Calculated properties

- B2 WTa: LDA density of states within about 0.2 eV of the Fermi energy 0.657 states/eV per atom, mean Fermi speed 7.385 10⁵ m/s
- hexagonal close-packed Tl: revPBE incompressibility 21 GPa [expt.: bulk modulus 35.9 GPa (hcp)]
- PbCoH3 (space group Cmcm): rVV10 a-axis lattice constant 3.301 angstrom, length of lattice vector b 14.01 angstrom, cell parameter along the c axis 5.074 angstrom, mass per unit volume 7.623 g cm⁻³, ⟨d_NN⟩ 1.497 angstrom, smallest first-neighbour distance of cobalt 1.604 angstrom
- ZrSi2N4 (space group I-42d), on the lattice of GeSi2N4: GGA-PBE computed bandgap 2.4 eV
- ordered W0.5Mo0.5S2 (space group P-6m2): LDA computed bandgap 0.7 eV [expt.: W0.5Mo0.5S2 (alloy, P63/mmc): band gap 1.4 eV (photoluminescence at ambient conditions)]
- InH2F (space group P4/mmm): SCAN atomic volume 15 Å³/atom
- SnTaSe4 (space group P2/m): PET-OMat-S (machine-learned potential) (remark: doubtful: it includes the strain energy of another functional's geometry) formation energy per atom -0.5 eV per atom
- LaAg3Si2 (space group P6/mmm): PET-MAD-S 1.6 (machine-learned potential) (remark: without LO-TO splitting) highest Γ-point phonon frequency 253 cm⁻¹
- ordered Ge0.5Si0.5O2 (space group Cmmm), in the SnSiO4 lattice: GW (G₀W₀@PBE) computed bandgap 2.4 eV
- α-VNaO3, under biaxial strain of -0.5% in the (100) plane: r²SCAN computed bandgap 3.6 eV [expt.: unstrained VNaO3 (C2/c): band gap 3.1 eV (powder, 295 K, diffuse reflectance)]
- FeSi-type CrSi: SCAN magnetization M 0.6 μB/atom
- InTe (space group Fm-3m), at 4 GPa: GGA-PBEsol a-axis lattice constant 6.019 angstrom, mass per unit volume 7.382 g cm⁻³, ⟨d_NN⟩ 3.010 angstrom [expt.: InTe (NaCl type, Fm-3m): a = 6.154 Å (metastable, retained from high pressure, X-ray powder diffraction); InTe (tetragonal, I4/mcm) at ambient pressure: density 6.29 g/cm³]